Within LDA, Ti2Ni2AlP in #160 is found to have an atomic volume of 13.8 Å³/atom.

Within MACE-MPA-0 (machine-learned potential), CrNbCSi in #160 (4.5 GPa) is found to have an atomic volume of 12.1 Å³/atom.

Within MS2, Zr4Al2CN in #164 (remark: doubtful: it includes the strain energy of another functional's geometry) is found to have an E_form of -0.96 eV atom⁻¹.

Within PBE+D4, NaMgSb in #129 ((001) plane strained biaxially by -2.4%) is found to have an atomic volume of 26.4 Å³/atom. Measurements on unstrained NaMgSb (P4/nmm) find a volume of 27.57 Å³/atom (diffraction).

Within PBE+D3(BJ), Al2TeSe in #160 is found to have a bulk elastic modulus of 28 GPa.

Re3P2S3 in P-62m was studied in r2SCAN, where its DOS within ~0.2 eV of E_F equals 0.656 states/eV per atom.

CuPt-ordered Ga2AsSb was studied in PBEsol, where its atomic volume equals 26.1 Å³/atom.

NaLiTa2O6 in R32 was studied in PBE, where its single-crystal elastic constant C33 equals 264.2 GPa, its single-crystal elastic constant C44 equals 80.33 GPa and its hole conductivity effective mass (directional harmonic mean) equals 2.323 mₑ.